Simulation summary

- TiRuNi2Si8 (P2/m), at 6 GPa: GGA-PBEsol calculated bandgap energy 0.00 eV
- Mg2SnSiP4 (I-4): SCAN calculated bandgap energy 1.95 eV
- RbLi2BaSe4 (I4mm, #107): PET-OMat-S (machine-learned potential) elastic stiffness coefficient c44 11.96 GPa
- SnGeO4, sheet: GGA-PBE calculated minimum vertical band gap 2.981 eV
- hexagonal WC: GGA-PBE elastic stiffness coefficient c33 971.7 GPa, elastic stiffness coefficient c44 307.8 GPa, Hill-averaged Poisson ratio 0.204, vL (polycrystal) 7.070 km/s, S-wave velocity of the polycrystalline material 4.313 km/s, θD^el 649.2 K; vs lab value: C33 = 972 GPa (single crystal, ultrasonic pulse-echo), C44 = 328 GPa (single crystal), Poisson's ratio = 0.22 (hexagonal), longitudinal speed of sound = 7.04 km/s (ceramic, hot-pressed, 2.8 wt% W2C, about 1% porosity), transverse speed of sound = 4.4 km/s (ceramic, 98.5% dense, sound velocity measurement), Debye temperature = 621 K (calorimetric, per gram-atom basis, average or preferred value, low-temperature heat capacity)
- Pb2SSe, sheet: PBE0@PBE (remark: doubtful) valence band maximum below the vacuum level 4.91 eV
- CrNbCN (R3m, #160): vdW-DF average volume per atom 10.5 Å^3/atom
- Al3Ta3N8 (Pm, #6), +1.5% equibiaxial strain in (001): MACE-MPA-0 (machine-learned potential) strain energy per atom 3.192 meV per atom, avg. in-plane stress (+ = tension) 2.394 GPa
- Y3Ti3Al2C2 (P4mm, #99): GGA-PBE density 4.319 g/cm^3, nearest-neighbor distance averaged over all atoms 2.362 Å, lattice parameter a 4.535 Å, c-axis length 9.126 Å, average Y-site bond length (first coordination sphere) 2.283 Å
- CSi2 (P3m1, #156): PET-OMat-S (machine-learned potential) average volume per atom 12.7 Å^3/atom
- Ga2TeSe (P-3m1), +1.5% uniaxial strain along [1-100]: r2SCAN+rVV10 strain energy per atom 1.469 meV per atom, uniaxial stress (+ tensile, − compressive) 1.189 GPa
- AgSbHf2O6 (R3, #146): CHGNet 0.3.0 (machine-learned potential) elastic stiffness coefficient c44 25.38 GPa, Hill-averaged Poisson ratio 0.351, vL (polycrystal) 4.145 km/s, S-wave velocity of the polycrystalline material 1.985 km/s, θD^el 268.1 K
- Pb2HfNbO6 (P4/mmm, #123), +1.2% equibiaxial strain in (110): GGA-PBEsol calculated bandgap energy 0.00 eV
- BaFe2P2Cl2 (C2/m): GGA-PBEsol (remark: doubtful) density of electronic states g(E) within roughly 0.2 eV on either side of the Fermi level 0.368 states/eV per atom, DOS spin polarization near EF 33.09 %
- AsNbTe4 (Cmmm, #65), at 0.5 GPa: GGA-PBE (remark: doubtful) density of electronic states g(E) within roughly 0.2 eV on either side of the Fermi level 0.440 states/eV per atom
- Zr3TiN2 (Pm): PET-MAD-S 1.6 (machine-learned potential) total energy with respect to the Amm2-ordered phase -0.037 meV per atom
- anti-ReO3 Cu3N, uniaxial strain ∥ [001]: -1.2%: AM05 (remark: without LO-TO splitting) maximum zone-center phonon frequency (no LO-TO splitting) 720 1/cm; vs lab value: Cu3N (cubic anti-ReO3, Pm-3m): highest zone-centre phonon = 629.1 cm⁻¹ (film, FTIR reflectivity and transmissivity)
- CSn2SiO8 (P3m1, #156): r²SCAN (remark: doubtful: it includes the strain energy of another functional's geometry) formation energy per atom -1.52 eV atom⁻¹
- In2PAs (P-4m2, #115), at 1 GPa: SevenNet-l3i5 (machine-learned potential) average volume per atom 27.5 Å^3/atom
- LiAgB2H8 (P3m1): GGA-PBEsol calculated minimum vertical band gap 3.479 eV
- Al2O2Se (I4/mmm): GGA-PBEsol calculated bandgap energy 0.00 eV
- CeMg2Si2-type BaPd2As2: SCAN density of electronic states g(E) within roughly 0.2 eV on either side of the Fermi level 0.372 states/eV per atom
- BiPSeTe2 (R3m): PET-OMat-S+D3(BJ) (machine-learned potential) elastic stiffness coefficient c44 26.04 GPa
- Cs3MnNi2F9 (P6_3/mmc, #194): PBE+U lattice parameter a 6.196 Å, c-axis length 14.91 Å
- SrCaSn2O6 (P4/mmm): GGA-PBEsol density 5.803 g/cm^3, nearest-neighbor distance averaged over all atoms 2.186 Å, lattice parameter a 5.715 Å, c-axis length 4.040 Å, average distance from the Sn site to its 6 nearest neighbors 2.020 Å
- HgZnS2 (P3m1, #156), uniaxial strain ∥ [0001]: -0.8%: Stillinger-Weber (force field) average volume per atom 22.2 Å^3/atom
- SnAl2GeO6 (R3, #146): LDA (remark: doubtful: it includes the strain energy of another functional's geometry) formation energy per atom -2.40 eV atom⁻¹
- K2LuAuI6 (Fm-3m, #225): GGA-PBEsol density 5.006 g/cm^3, nearest-neighbor distance averaged over all atoms 3.170 Å, lattice parameter a 11.71 Å, average distance from the Au site to its 6 nearest neighbors 2.927 Å
- Fe3N4 (Fd-3m, #227), cell parameters taken from Fe3O4: LDA total magnetic moment per atom 0.16 μB/atom
- alpha-MoSi2, +0.75% equibiaxial strain in (110): MACE-MPA-0 (machine-learned potential) lowest q = 0 optical phonon frequency ν_opt (minus sign if imaginary) 242.5 1/cm
- ZnTe (F-43m), +1.5% uniaxial strain along [110]: MACE-MPA-0 (machine-learned potential) strain energy per atom 1.141 meV per atom, uniaxial stress (+ tensile, − compressive) 0.810 GPa
- InGaSe2 (P-6m2, #187), +0.8% equibiaxial strain in (0001): r2SCAN+D3(BJ) average volume per atom 27.3 Å^3/atom